Simulation summary

According to r2SCAN meta-GGA, Ga5InN6 [No. 8] (+3% axial strain in the [001] direction) has a lattice constant a of 16.83 Å, a cell length b of 3.224 Å, a length of lattice vector c of 5.438 Å, a volumetric mass density of 6.161 g/cm^3, an average nearest-neighbor distance ⟨dNN⟩ of 1.969 Å and a shortest N–neighbor distance in the first coordination shell of 1.918 Å.
At the DFT (PBEsol) level, Ni3In2PBr [R3m] (+2% biaxial strain in the (0001) plane) shows a lattice constant a of 5.468 Å, a length of lattice vector c of 13.59 Å, a volumetric mass density of 7.311 g/cm^3, an average nearest-neighbor distance ⟨dNN⟩ of 2.332 Å, a shortest Br–neighbor distance in the first coordination shell of 2.349 Å and a longest center-to-vertex distance in the Br coordination polyhedron of 2.349 Å.
According to DFT (PBEsol), shandite-type Sn2Ni3S2 has a lattice constant a of 5.421 Å, a length of lattice vector c of 13.01 Å, a volumetric mass density of 7.185 g/cm^3, an average nearest-neighbor distance ⟨dNN⟩ of 2.316 Å, a shortest S–neighbor distance in the first coordination shell of 2.165 Å and a longest center-to-vertex distance in the S coordination polyhedron of 2.165 Å. Experimentally, Sn2Ni3S2 (R-3m) has a = 5.465, c = 13.196 Å (powder X-ray diffraction) and a density of 6.97 g/cm³ (rhombohedral, calculated from X-ray cell).
According to DFT (PBE), Cd4PTe2Br [No. 25] (+1.6% axial strain in the [100] direction) has a lattice constant a of 4.630 Å, a cell length b of 9.355 Å, a length of lattice vector c of 6.317 Å, a volumetric mass density of 4.950 g/cm^3, an average nearest-neighbor distance ⟨dNN⟩ of 2.661 Å and a shortest Te–neighbor distance in the first coordination shell of 2.778 Å.